DFT results

Calculations on Ta$_4$VN$_5$ (space group P$\bar{6}$m2, no. 187) with r²SCAN yield a calculated VBM–CBM gap of 0.00 eV.
With PET-OMat-S (machine-learned potential), we obtain for ZnLa4HgSe8 (space group I-4) (+1% biaxial strain in the (001) plane) a cell volume per atom of 32.7 Å³ per atom.
With SevenNet-l3i5 (machine-learned potential), we obtain for InGa6N2Sb5 (space group R3m) a softest optical mode frequency at q = 0 (negative if unstable) of -172.8 1/cm.
With PBEsol, we obtain for BaTiO$_2$S (space group Pmm2, no. 25) (-0.8% biaxial strain parallel to (010)) (remark: without LO-TO splitting) a highest-frequency Γ mode without LO–TO splitting of 760 1/cm.
Calculations on In$_3$Cu$_5$O$_4$ (space group Cm, no. 8) with rev-vdW-DF2 (remark: doubtful) yield a N(E) within ~0.4 eV of E$_F$ of 0.209 states/eV per atom.
Experimentally, CoAl (Pm-3m) has a bulk modulus of 162 GPa. With RPBE, we obtain for B2 CoAl (space group Pm-3m) a compression modulus of 169 GPa.
Calculations on TiV (space group P$\bar{6}$m2, no. 187) with PET-MAD-S 1.6 (machine-learned potential) yield a heat of formation of 0.19 eV atom⁻¹.
Experimentally, unstrained Li7Sn2 (Cmmm) has a volume of 17.84 Å³/atom (diffraction). Calculations on Li$_7$Sn$_2$ (space group Cmmm, no. 65) (+0.5% axial strain in the [010] direction) with PET-OMAD-S (machine-learned potential) yield a cell volume per atom of 17.3 Å³ per atom.
In the lab, CdCr2S4 (normal cubic spinel, Fd-3m) shows an ordered moment of 3 μB (single crystal, for Cr, 2 K, SQUID magnetometry). Calculations on CdCr$_2$S$_4$ thiospinel (in the ferromagnetic phase) with PBE+U yield a max. atomic spin moment m$_s$ of 2.962 Bohr magnetons.
Calculations on a 2D form of GeS (isotropic in-plane strain of +2.4%) with PBEsol yield a m$_e$* of 0.22 m_e.
Measurements on BiI3 (R-3) find a formation enthalpy of -150.6 kJ/mol (trigonal, D0_5 type, 298.15 K). With r2SCAN+rVV10, we obtain for rhombohedral BiI3 (space group R-3) (remark: doubtful: it includes the strain energy of another functional's geometry) a heat of formation of -0.80 eV atom⁻¹.
Calculations on ordered In$_{0.75}$Ga$_{0.25}$Se (space group Pm, no. 6) (under uniaxial strain of -3.6% in the [100] direction, other dimensions fixed) with r2SCAN+D4 yield a hole effective mass (harmonic mean over directions) of 0.239 m_e.